Computed values

Calculations on Na₆Si₂O₇ [P1, No. 1] with a learned potential, on a structure that the potential relaxed and DFT didn't yield a V_MLIP (MLIP-relaxed geometry, not DFT-relaxed) of 12.61 Å³ per atom, an E_f (MLIP energy and geometry, not DFT-relaxed) of -2.465 eV per atom and an energy relative to competing phases from a machine-learning potential, on a geometry optimized with the potential but not with DFT of 34 meV atom⁻¹. Measurements on Na6Si2O7 (phase not stated) find a formation enthalpy of -3632 kJ/mol (298 K).
Calculations on Y₃BeSiPS₆ [P6₃, No. 173] with a learned potential, on a structure that the potential relaxed and DFT didn't yield a V_MLIP (MLIP-relaxed geometry, not DFT-relaxed) of 20.11 Å³ per atom, an E_f (MLIP energy and geometry, not DFT-relaxed) of -1.741 eV per atom and an energy relative to competing phases from a machine-learning potential, on a geometry optimized with the potential but not with DFT of 76 meV atom⁻¹.
With a learned potential, on a structure that the potential relaxed and DFT didn't, we obtain for Tc₃Sb [P6₃/mmc, No. 194] a V_MLIP (MLIP-relaxed geometry, not DFT-relaxed) of 15.49 Å³ per atom, an E_f (MLIP energy and geometry, not DFT-relaxed) of 0.224 eV per atom and an energy relative to competing phases from a machine-learning potential, on a geometry optimized with the potential but not with DFT of 265 meV atom⁻¹.
Calculations on LiNbN₂ [P6₃/mmc, No. 194] with a learned potential, on a structure that the potential relaxed and DFT didn't yield a V_MLIP (MLIP-relaxed geometry, not DFT-relaxed) of 10.47 Å³ per atom, an E_f (MLIP energy and geometry, not DFT-relaxed) of -0.937 eV per atom and an energy relative to competing phases from a machine-learning potential, on a geometry optimized with the potential but not with DFT of 65 meV atom⁻¹.
Calculations on GaO [P6₃/mmc, No. 194] with a learned potential, on a structure that the potential relaxed and DFT didn't yield a V_MLIP (MLIP-relaxed geometry, not DFT-relaxed) of 12.82 Å³ per atom, an E_f (MLIP energy and geometry, not DFT-relaxed) of -1.738 eV per atom and an energy relative to competing phases from a machine-learning potential, on a geometry optimized with the potential but not with DFT of 158 meV atom⁻¹.
With a learned potential, on a structure that the potential relaxed and DFT didn't, we obtain for MnIrSn [P4/nmm, No. 129] a V_MLIP (MLIP-relaxed geometry, not DFT-relaxed) of 18.02 Å³ per atom, an E_f (MLIP energy and geometry, not DFT-relaxed) of -0.239 eV per atom and an energy relative to competing phases from a machine-learning potential, on a geometry optimized with the potential but not with DFT of 43 meV atom⁻¹. Experimentally, MnIrSn (F-43m) has a volume of 19.69 Å³/atom (diffraction).
With a learned potential, on a structure that the potential relaxed and DFT didn't, we obtain for Na3Ag2Bi3Ni2O12 [Cm] a V_MLIP (MLIP-relaxed geometry, not DFT-relaxed) of 13.76 Å³ per atom, an E_f (MLIP energy and geometry, not DFT-relaxed) of -1.038 eV per atom and an energy relative to competing phases from a machine-learning potential, on a geometry optimized with the potential but not with DFT of 76 meV atom⁻¹.
Calculations on GdGe3Te4 [Pm-3m] with a learned potential, on a structure that the potential relaxed and DFT didn't yield a V_MLIP (MLIP-relaxed geometry, not DFT-relaxed) of 27.80 Å³ per atom, an E_f (MLIP energy and geometry, not DFT-relaxed) of -0.405 eV per atom and an energy relative to competing phases from a machine-learning potential, on a geometry optimized with the potential but not with DFT of 153 meV atom⁻¹.
With a learned potential, on a structure that the potential relaxed and DFT didn't, we obtain for NaSiBO₄ [I4̄, No. 82] a V_MLIP (MLIP-relaxed geometry, not DFT-relaxed) of 10.58 Å³ per atom, an E_f (MLIP energy and geometry, not DFT-relaxed) of -2.860 eV per atom and an energy relative to competing phases from a machine-learning potential, on a geometry optimized with the potential but not with DFT of 8 meV atom⁻¹. Experimentally, NaSiBO4 (P63) has a volume of 10.25 Å³/atom (diffraction).
With a learned potential, on a structure that the potential relaxed and DFT didn't, we obtain for Na3LiSiO4 [P1] a V_MLIP (MLIP-relaxed geometry, not DFT-relaxed) of 12.50 Å³ per atom, an E_f (MLIP energy and geometry, not DFT-relaxed) of -2.391 eV per atom and an energy relative to competing phases from a machine-learning potential, on a geometry optimized with the potential but not with DFT of 74 meV atom⁻¹.
Calculations on MgVSiO₄ [Imma, No. 74] with a learned potential, on a structure that the potential relaxed and DFT didn't yield a V_MLIP (MLIP-relaxed geometry, not DFT-relaxed) of 9.57 Å³ per atom, an E_f (MLIP energy and geometry, not DFT-relaxed) of -2.894 eV per atom and an energy relative to competing phases from a machine-learning potential, on a geometry optimized with the potential but not with DFT of 30 meV atom⁻¹.
With a learned potential, on a structure that the potential relaxed and DFT didn't, we obtain for Ba₈FeSi [P3̄m1, No. 164] a V_MLIP (MLIP-relaxed geometry, not DFT-relaxed) of 50.31 Å³ per atom, an E_f (MLIP energy and geometry, not DFT-relaxed) of 0.046 eV per atom and an energy relative to competing phases from a machine-learning potential, on a geometry optimized with the potential but not with DFT of 167 meV atom⁻¹.
Calculations on SrMg₄BeN₄ [R3̄m, No. 166] with a learned potential, on a structure that the potential relaxed and DFT didn't yield a V_MLIP (MLIP-relaxed geometry, not DFT-relaxed) of 13.33 Å³ per atom, an E_f (MLIP energy and geometry, not DFT-relaxed) of -0.889 eV per atom and an energy relative to competing phases from a machine-learning potential, on a geometry optimized with the potential but not with DFT of 76 meV atom⁻¹.
With a learned potential, on a structure that the potential relaxed and DFT didn't, we obtain for CsC₇P [C2/m, No. 12] a V_MLIP (MLIP-relaxed geometry, not DFT-relaxed) of 14.78 Å³ per atom, an E_f (MLIP energy and geometry, not DFT-relaxed) of -0.026 eV per atom and an energy relative to competing phases from a machine-learning potential, on a geometry optimized with the potential but not with DFT of 100 meV atom⁻¹.
With a learned potential, on a structure that the potential relaxed and DFT didn't, we obtain for TlAl₂TeBr₅ [Pm, No. 6] a V_MLIP (MLIP-relaxed geometry, not DFT-relaxed) of 33.86 Å³ per atom, an E_f (MLIP energy and geometry, not DFT-relaxed) of -1.095 eV per atom and an energy relative to competing phases from a machine-learning potential, on a geometry optimized with the potential but not with DFT of 32 meV atom⁻¹.
With a learned potential, on a structure that the potential relaxed and DFT didn't, we obtain for Sn₃S₁₃ [Cm, No. 8] a V_MLIP (MLIP-relaxed geometry, not DFT-relaxed) of 23.87 Å³ per atom, an E_f (MLIP energy and geometry, not DFT-relaxed) of -0.261 eV per atom and an energy relative to competing phases from a machine-learning potential, on a geometry optimized with the potential but not with DFT of 32 meV atom⁻¹.
Calculations on LiOsO₄ [C2/m, No. 12] with a learned potential, on a structure that the potential relaxed and DFT didn't yield a V_MLIP (MLIP-relaxed geometry, not DFT-relaxed) of 10.54 Å³ per atom, an E_f (MLIP energy and geometry, not DFT-relaxed) of -1.219 eV per atom and an energy relative to competing phases from a machine-learning potential, on a geometry optimized with the potential but not with DFT of 53 meV atom⁻¹.
With a learned potential, on a structure that the potential relaxed and DFT didn't, we obtain for PbGeO₃ [R3̄, No. 148] a V_MLIP (MLIP-relaxed geometry, not DFT-relaxed) of 15.03 Å³ per atom, an E_f (MLIP energy and geometry, not DFT-relaxed) of -1.688 eV per atom and an energy relative to competing phases from a machine-learning potential, on a geometry optimized with the potential but not with DFT of -17 meV atom⁻¹. Experimentally, PbGeO3 (P2/c) has a volume of 15.95 Å³/atom (diffraction).
With a learned potential, on a structure that the potential relaxed and DFT didn't, we obtain for MgMoSb₂ [Cmcm, No. 63] a V_MLIP (MLIP-relaxed geometry, not DFT-relaxed) of 20.70 Å³ per atom, an E_f (MLIP energy and geometry, not DFT-relaxed) of -0.100 eV per atom and an energy relative to competing phases from a machine-learning potential, on a geometry optimized with the potential but not with DFT of 143 meV atom⁻¹.
Calculations on ordered Ga₀.₂₅Al₀.₇₅S [P3m1, No. 156] with a learned potential, on a structure that the potential relaxed and DFT didn't yield a V_MLIP (MLIP-relaxed geometry, not DFT-relaxed) of 21.55 Å³ per atom, an E_f (MLIP energy and geometry, not DFT-relaxed) of -1.014 eV per atom and an energy relative to competing phases from a machine-learning potential, on a geometry optimized with the potential but not with DFT of 88 meV atom⁻¹.